Calculations on ordered Ge0.125Si0.875 (space group R3m) (+1.6% (0001) biaxial strain) with PET-OMat-S (machine-learned potential) yield an average volume per atom of 21.3 Å³/atom.
Calculations on AlCu (space group P4/mmm) with PBEsol yield an average volume per atom of 12.9 Å³/atom. Experimentally, AlCu (C2/m) has a volume of 14.03 Å³/atom (diffraction).
With PBE, we obtain for a sheet of CrTe2 (+1.6% uniaxial strain along a shortest lattice vector, other dimensions held) a magnetic moment of 0.79 Bohr magnetons per atom.
Calculations on AlInGa2S6 (space group R3) (+2.4% biaxial strain in the (0001) plane) with PBEsol yield a CBM effective mass of 0.09 m₀.
With GFN1-xTB (tight binding), we obtain for white tin (tin) (remark: without LO-TO splitting) a highest Γ-point phonon frequency of 210 1/cm. In experiments on it, the highest zone-centre phonon is 126.6 cm⁻¹ (β-Sn, Γ5 mode, zero-pressure value of fit to pressure data, Raman spectroscopy).
With PBEsol, we obtain for TiHfPb2O6 (space group P4/mmm) (at a pressure of 10 GPa) a length of lattice vector a of 3.969 Å, a cell length c of 7.859 Å, a calculated density of 9.882 g/cc, a mean nearest-neighbor separation of 2.105 Å, a shortest bond length from O to its first coordination sphere of 1.885 Å and a first-shell O bond distance (max.) of 2.044 Å.
With r2SCAN, we obtain for hafnium (Hf) (space group Im-3m) (remark: doubtful: the cell is unstable against strain in DFT) a C11 of 65.80 GPa, a C12 of 123.6 GPa and a C44 of 56.93 GPa.
With PBE, we obtain for Co4Fe7Mo6C5 (space group C2/m) a computed E_CBM − E_VBM over the mesh k-points only (may exceed the true E_g, taken as 0 if below 0.1 eV) of 0.00 eV.
Calculations on GeTiO3 (space group Pm-3m) with vdW-DF-cx yield a computed energy band gap of 1.98 eV.
Calculations on AlGeSiO6 (space group P2) with MACE-MPA-0 (machine-learned potential) yield a lowest zone-centre optic mode frequency (negative when imaginary) of -35.80 1/cm.
With rigid-ion Morse (force field), we obtain for manganese metastannate (MnSnO3) (space group R3c) (at a pressure of 2.5 GPa) an average volume per atom of 11.6 Å³/atom. As measured, MnSnO3 (R-3) at ambient pressure has a volume of 12.02 Å³/atom (diffraction).
With Tersoff (force field), we obtain for ordered Ge0.375Si0.625 (space group Cmm2) (-1.6% [010] uniaxial strain) an average volume per atom of 20.8 Å³/atom.
With PBE, we obtain for a sheet of W2Se3S (+2.4% biaxial strain in its plane) a CBM effective mass of 0.31 m₀.
With GFN1-xTB (tight binding), we obtain for Sn2GeSi (space group R3m) a K_0 of 69 GPa.
Calculations on Ti3GeO8 (space group P3m1) with PBE+U (remark: doubtful) yield a CBM effective mass of 1.39 m₀.
Calculations on octalithium stannate (Li8SnO6) (space group R-3) with PBEsol yield a reciprocal of the direction-averaged inverse hole effective mass of 2.095 m₀.
Calculations on Fe3Ni2 (space group C2/m) (-0.75% uniaxial strain along [001]) with PBE yield a density of states within about 0.2 eV of the Fermi energy of 0.978 states/eV per atom, a spin polarisation near the Fermi level of -60.06 % and a largest local spin magnetic moment μ_spin of 2.508 Bohr magnetons. When unstrained Fe0.6Ni0.4 (alloy, Fm-3m) is measured, the ordered moment is 2.44 μB (polycrystal, for Fe, 298 K, disordered, neutron scattering).
Calculations on ZnCd2S3 (space group Imm2) with PBEsol yield a computed direct band gap of 1.226 eV.
Calculations on GaB3N3As (space group Pmm2) with LDA (remark: doubtful: the k-mesh, or the interpolation on it, may be too coarse) yield a density of states within about 0.2 eV of the Fermi energy of 0.049 states/eV per atom.
With LAK, we obtain for 2H-silicon carbide (space group P63mc) (starting prototype: wurtzite) (remark: doubtful: it includes the strain energy of another functional's geometry) a formation energy of -0.30 eV per atom. Experimentally, SiC (cubic, beta, F-43m) has a formation enthalpy of -65.3 kJ/mol (298.15 K).
Calculations on InBAsSb (space group Pmm2) (at a pressure of 3 GPa) with LAK yield a density of states within about 0.2 eV of the Fermi energy of 0.311 states/eV per atom and an average Fermi velocity of 7.621 10⁵ m/s.
Calculations on PtW2VS8 (space group P3m1) (at a pressure of 1 GPa) with PBE+D3(BJ) yield a length of lattice vector a of 3.176 Å, a cell length c of 23.30 Å, a calculated density of 7.101 g/cc, a mean nearest-neighbor separation of 2.390 Å and a mean Pt-site bond distance (CN = 6) of 2.425 Å.
With HSE06, we obtain for lacunar spinel GaMo4Se8 a magnetic moment of 0.08 Bohr magnetons per atom.
Calculations on Ni5Pt2Fe (space group P4/mmm) (+1.5% (001) biaxial strain) with PBEsol yield a magnetic moment of 0.83 Bohr magnetons per atom.
Calculations on NiPtZr2 (space group P4/mmm) with PBEsol (remark: without LO-TO splitting) yield a highest Γ-point phonon frequency of 226 1/cm.
Calculations on NiSi2 (space group Fm-3m) (-1.5% uniaxial strain along [110]) with GFN1-xTB (tight binding) (remark: without LO-TO splitting) yield a highest Γ-point phonon frequency of 216 1/cm.
With PBE, we obtain for Ga3P2Sb (space group P3m1) an average volume per atom of 23.8 Å³/atom.
Calculations on B1 magnesium selenide (biaxially strained by +2.4% in the (111) plane, cell otherwise fixed) with PBEsol (remark: without LO-TO splitting) yield a highest Γ-point phonon frequency of 163 1/cm.
With PBE, we obtain for TiHI (space group P63/mmc) a density of states within about 0.2 eV of the Fermi energy of 0.987 states/eV per atom, a spin polarisation near the Fermi level of 99.62 % and a largest local spin magnetic moment μ_spin of 1.307 Bohr magnetons.
With PBEsol, we obtain for a sheet of Sn3Se4S2 a computed energy band gap of 0.98 eV.
Calculations on V6WN7 (space group R-3) with PET-OMat-S (machine-learned potential) yield a Voigt–Reuss–Hill shear modulus of 102.3 GPa, an E_Hill of 273.4 GPa, a C11 of 424.8 GPa, a C12 of 201.8 GPa, a C13 of 213.7 GPa and a C33 of 401.4 GPa.
Calculations on HfPbBi2O6 (space group R-3) (at a pressure of 3 GPa) with PBEsol+SOC yield a CBM effective mass of 0.82 m₀.